r²SCAN+D3(BJ) run on tetragonal La2Sb2O4I3Br (space group No. 107) finished: formation energy = -2.16 eV per atom
MACE-MPA-0 (machine-learned potential) run on ScCoBC (space group Pmm2) finished: formation energy = -0.34 eV per atom
GGA-PBEsol run on monoclinic MnCoPt2Ni2 (space group No. 10) finished: lattice constant a = 4.409 Å, lattice constant b = 2.667 Å, lattice constant c = 6.348 Å, density = 13.83 g/cm³, mean distance to the nearest neighbour = 2.551 Å, β of the conventional cell = 92.06 °
HSE run on rhombohedral Fe (space group No. 166) finished: theoretical band gap = 0.00 eV; vs measured: Fe (Im-3m): band gap = 0 eV (a metal, no gap)
r²SCAN run on monoclinic AgCdSbS4 (space group No. 5), ordered, space group C2 finished: formation energy = -0.16 eV per atom
r²SCAN run on tetragonal Sr2BiI (space group No. 123) finished: shear modulus (Hill average) = 17.37 GPa, Young's modulus (Hill average) = 43.10 GPa, elastic constant C11 = 45.35 GPa, elastic constant C12 = 23.92 GPa, elastic constant C13 = 6.23 GPa, elastic constant C33 = 88.70 GPa
MACE-MPA-0 (machine-learned potential) run on cadmium dolomite (MgCdC2O6) finished: elastic constant C44 = 37.20 GPa, Poisson's ratio (Hill average) = 0.302, longitudinal speed of sound in a polycrystal = 6.395 km/s, transverse speed of sound in a polycrystal = 3.408 km/s, elastic Debye temperature = 513.8 K
rev-vdW-DF2 run on trigonal Ge2W2S3Se5 (space group No. 156) finished: density of states within about 0.4 eV of the Fermi level = 0.366 states/eV per atom
r²SCAN run on orthorhombic TiIrSi (space group No. 62), +0.5% axial strain in the [001] direction finished: theoretical band gap = 0.00 eV
GGA-PBEsol run on GdCu2 (space group Imma) finished: magnetic moment = 2.39 μB per atom
GGA-PBEsol run on orthorhombic Mg3HfTi2Ag6 (space group No. 65), -2% axial strain in the [100] direction finished: magnetic moment = 0.14 μB per atom
r²SCAN+D3(BJ)-ATM run on AgTeS2 (space group Pmn21), at 4 GPa finished: density of states within about 0.2 eV of the Fermi level = 0.229 states/eV per atom